Calculated properties

Within r2SCAN+D3(BJ)-ATM, orthorhombic Ca2 S4 Th1 [Cmmm] (-1.5% axial strain in the [001] direction) is found to have a strain energy of 1.816 meV/atom and a σ_uniaxial (tensile > 0) of -1.435 GPa. Within OFR2, tetragonal Sc2 Y1 [I4/mmm] is found to have a volume per atom of 26.8 Å³/atom. Ca2Ni4B4ON [Cmmm] was studied in DFT-PBEsol, where its Debye characteristic temperature from elastic data equals 626.6 K. Within hybrid DFT (HSE06), monoclinic Pb2 S2 Se4 Te1 [C2] is found to have a density of states within about 0.2 eV of the Fermi energy of 0.369 states/eV per atom. Within r2SCAN+D3(BJ)-ATM, trigonal Cs1 O8 S2 Y1 [P-3m1] is found to have a volume per atom of 18.2 Å³/atom. cubic Ge1 Ir1 W1 [F-43m] was studied in vdW-DF3-opt2, where its density of states within about 0.2 eV of the Fermi energy equals 0.784 states/eV per atom and its average vF equals 3.501 10⁵ m/s. rhombohedral Al2 Ga3 P2 Sb3 [R3m] (-0.5% isotropic strain within the (0001) plane) was studied in hybrid DFT (HSE06), where its unit-cell parameter a equals 4.128 angstrom, its c lattice constant equals 51.15 angstrom, its ρ equals 4.556 g/cm3, its nearest-neighbor distance averaged over all atoms equals 2.479 angstrom, its shortest bond length from P to its first coordination sphere equals 2.376 angstrom and its maximum first-shell P–neighbour separation r_max equals 2.477 angstrom. hexagonal Al1 Ni1 Y1 [P-62m] was studied in DFT (r2SCAN), where its phonon-limited basal-plane resistivity at 300 K equals 65.30 μΩ-cm, its phonon contribution to the c-axis resistivity at 300 K equals 23.63 μΩ-cm, its λep equals 0.561 and its electron MFP at 300 K equals 3.293 nm. orthorhombic Ir1 Mo1 Rh1 W1 [Pmmm] was studied in DFT (LDA), where its density of states within about 0.2 eV of the Fermi energy equals 0.491 states/eV per atom and its average vF equals 7.173 10⁵ m/s. orthorhombic Ag1 Al4 Cu2 Ir1 [Cmm2] was studied in mBEEF, where its formation energy equals -0.39 eV/atom. In the lab, Ba3SnO (Pm-3m) shows a volume of 32.34 Å³/atom (diffraction). antiperovskite Ba3SnO was studied in DFT-PBEsol, where its volume per atom equals 31.3 Å³/atom. orthorhombic Cu1 Nb1 [Cmcm] was studied in MACE-MPA-0 (machine-learned potential) (remark: without LO-TO splitting), where its highest Γ-point phonon frequency equals 211 cm⁻¹.